## δ-TaN (space group Fm-3m)
DFT (LDA) results
D(E) averaged from about 0.2 eV below to about 0.2 eV above E_F: 0.399 states/eV per atom

## tetragonal Re3Mn3In2C2 (space group P-4m2, No. 115), biaxially strained by -4.5% in the (001) plane
DFT (PBEsol) results
remark: not the ground state
D(E) averaged from about 0.2 eV below to about 0.2 eV above E_F: 0.838 states/eV per atom
spin polarization near the Fermi level: 0.04 %
largest single-site spin moment (m_max): 1.781 μB
strain energy: 96.42 meV atom⁻¹
average in-plane stress (σ_xx + σ_yy)/2 (tensile > 0): -28.11 GPa

## monoclinic HfO2 (space group P21/c, No. 14), +1.5% uniaxial strain parallel to [100]
SevenNet-l3i5 (machine-learned potential) results
volume per atom: 11.8 Å³/atom
expt.: unstrained HfO2 (P21/c): volume = 11.53 Å³/atom (diffraction)

## B1 AlN, pressurized to 3 GPa
PBE0+D3(BJ) results
calculated smallest direct gap: 8.102 eV
expt.: AlN (F-43m): smallest direct gap = 5.93 eV (film, spectroscopic ellipsometry)

## orthorhombic FeSbS4 (space group Cmmm, No. 65)
DFT (PBEsol) results
remark: doubtful: the average over energy may be far from the value at the Fermi level itself, and can even change the other way
D(E) averaged from about 0.4 eV below to about 0.4 eV above E_F: 0.698 states/eV per atom

## rhombohedral PbSc2ZrO6 (space group R32, No. 155), pressurized to 8 GPa
DFT (PBEsol) results
volumetric change: -5.024 %

## V2WMoS8 (space group P-6m2), -1% biaxial strain in the (0001) plane
PBE+D3(BJ) results
calculated energy band gap: 0.00 eV

## Cs2SiSe3 (space group C2/m), +1.8% shear strain between [001] and [010]
hybrid DFT (HSE06) results
calculated energy band gap: 3.13 eV